crystal & symmetry & case & theory & remark & result & measured \\
\hline
Mg3BN3 & P63/m & - & DFT-PBEsol & - & C$_{13}$ 91.42 GPa; C$_{33}$ 194.3 GPa; C$_{44}$ 92.40 GPa; VRH Poisson's ratio 0.230; v$_{L}$ (polycrystal) 9.407 km/s; transverse sound velocity v$_{t}$ of the polycrystalline aggregate 5.573 km/s & - \\
C15 Co$_{2}$Ti & - & lead substitutional on titanium, sublattice concentration 1/8 & LDA+SOC & doubtful: it includes the strain energy of another functional's geometry & ΔE$_{sub}$ 2.11 eV & - \\
Ca3CrN3 & Cmcm & (001) surface, 7.5 Å film & DFT-HSE06 & - & calculated energy band gap 1.23 eV & - \\
VNbO$_{5}$ & P4/nmm, No. 129 & - & N12-SX & - & calculated widest band gap in the vicinity of the Fermi level 3.155 eV; calculated highest occupied to lowest unoccupied eigenvalue gap 3.155 eV & - \\
ZrMnP & Pnma & (010) surface, 3.6 Å film & DFT-r2SCAN & doubtful & E$_{vac}$ − E$_{F}$ 3.91 eV & - \\
Mo$_{3}$S$_{2}$SeTe$_{3}$ & Cm, No. 8 & - & r²SCAN+rVV10 & - & average volume per atom 22.3 Å^3/atom & - \\
AgSc$_{2}$Si$_{2}$ & P4/mbm, No. 127 & zirconium substitutional on scandium, sublattice concentration 1/12 & DFT (LDA) & doubtful: it includes the strain energy of another functional's geometry & ΔE$_{sub}$ -0.05 eV & - \\
cubic perovskite CdRbF$_{3}$ & - & silver substitutional on cadmium, sublattice concentration 1/7 & DFT-r2SCAN & - & M$_{tot}$ per cell 1 Bohr magnetons; maximum local spin moment 0.559 Bohr magnetons & - \\
AlCo$_{2}$Tb$_{2}$ (100) surface & Immm, No. 71 & film thickness 6.0 Å & DFT-PBEsol & - & E$_{vac}$ − E$_{F}$ 3.36 eV & - \\
Sn$_{3}$Si$_{11}$C$_{2}$ & P3m1, No. 156 & - & HSEsol & - & density of states within about 0.4 eV of the Fermi energy 0.070 states/eV per atom & - \\
W$_{7}$Ti & P4/mmm, No. 123 & vanadium substitutional on titanium, sublattice concentration 1/4 & DFT-HSE06 & - & density of states within about 0.4 eV of the Fermi energy 0.327 states/eV per atom & - \\
Al$_{2}$GaPAs$_{2}$ (001) surface & Immm, No. 71 & film thickness 17.0 Å & DFT (LDA) & - & density of states within about 0.2 eV of the Fermi energy 0.422 states/eV per atom & - \\
Br4 Cl2 H2 K1 Rb7 & No. 8 & - & DFT-r2SCAN & - & average volume per atom 36.5 Å^3/atom & - \\
AgCu4Sn & F-43m & neutral Ag vacancy, 24-atom cell & DFT (LDA) & - & density of states within about 0.4 eV of the Fermi energy 0.397 states/eV per atom & - \\
inverse spinel TiCo$_{2}$O$_{4}$ & Imma, No. 74 & - & DFT-PBEsol & not the ground state; doubtful: the moment doesn't fit the electron count, so bands are partly filled on this k-mesh & density of states within about 0.4 eV of the Fermi energy 0.712 states/eV per atom; spin polarisation near the Fermi level -56.21 %; maximum local spin moment 2.499 Bohr magnetons & TiCo2O4 (alloy, Fd-3m): ordered moment 2.11 μB (for Co, 1.6 K, neutron powder diffraction) \\
Cu$_{2}$Ti$_{3}$ (101) surface & I4/mmm, No. 139 & film thickness 12.0 Å & DFT-PBEsol & - & density of states within about 0.2 eV of the Fermi energy 1.206 states/eV per atom & - \\
KTlO2 & R-3m & In substituting for Tl, 1 in 13 & DFT-PBEsol & - & ΔE$_{sub}$ -2.13 eV & - \\
A15 Cr$_{3}$Si & - & iron substitutional on silicon, sublattice concentration 1/8 & r²SCAN+rVV10 & - & ΔE$_{sub}$ 2.13 eV & - \\
Ru$_{8}$Ir & I4/mmm, No. 139 & - & DFT-HSE06 & - & calculated energy band gap 0.00 eV & - \\
ZnSc$_{6}$Te$_{2}$ (10$\bar{1}$0) surface & P$\bar{6}$2m, No. 189 & film thickness 20.0 Å & HISS & - & density of states within about 0.2 eV of the Fermi energy 0.645 states/eV per atom & - \\
Ir$_{3}$HfGe$_{4}$ & Pm, No. 6 & - & DFT-r2SCAN & - & cell length a 5.675 Å; cell length b 3.791 Å; cell parameter along the c axis 6.185 Å; ρ$_{calc}$ 13.05 g/cm^3; avg. NN distance r$_{NN}$ 2.495 Å; mean bond length at the Hf site for 10-fold coordination 2.810 Å & - \\
GaLa$_{3}$O (110) surface & P4/mmm, No. 123 & film thickness 8.0 Å & DFT-PBEsol & - & density of states within about 0.2 eV of the Fermi energy 0.739 states/eV per atom & - \\
BaThP2O8 & C2/c & neutral O vacancy (site 2 of 4), 48-atom cell, from the pure elements & DFT-HSE06 & doubtful: it includes the strain energy of another functional's geometry & formation energy 4.93 eV & - \\
TlHg & - & (110) film, thickness ~11 Å, Mg replacing the outermost Hg atoms & DFT-PBEsol & - & E$_{vac}$ − E$_{F}$ 3.74 eV & - \\
Co1 Cu2 Ir1 S4 & No. 6 & - & DFT-PBEsol & doubtful & total (electronic + ionic) dielectric constant 18.8 & - \\
LiO & Pnma & (001) surface, 6.2 Å film & r²SCAN+rVV10 & - & electron affinity χ 1.87 eV & - \\
Al$_{2}$Ga$_{3}$P$_{5}$ (100) surface & C2, No. 5 & film thickness 8.6 Å & DFT-PBEsol & - & calculated min. direct gap 0.938 eV & - \\
In$_{3}$Y$_{10}$Te$_{3}$ & P$\bar{6}$2m, No. 189 & sulfur substitutional on tellurium, sublattice concentration 1/6 & DFT (LDA) & doubtful: it includes the strain energy of another functional's geometry & ΔE$_{sub}$ -0.55 eV & - \\
half-Heusler NiTiGe & - & - & HISS & - & bulk elastic modulus 175 GPa & - \\
Y$_{2}$CaO$_{2}$ (100) surface & I4/mmm, No. 139 & film thickness 5.8 Å & SevenNet-0 (machine-learned potential) & - & surface formation energy 0.55 J/m² & - \\
La2ScRh4Ge3 & C222 & Sb substituting for Ge (8-fold site), 1 in 9 & DFT-r2SCAN & - & ΔE$_{sub}$ -0.39 eV & - \\
IrCr (11$\bar{2}$0) surface & P$\bar{6}$m2, No. 187 & film thickness 9.3 Å & DFT (LDA) & - & density of states within about 0.2 eV of the Fermi energy 0.976 states/eV per atom & - \\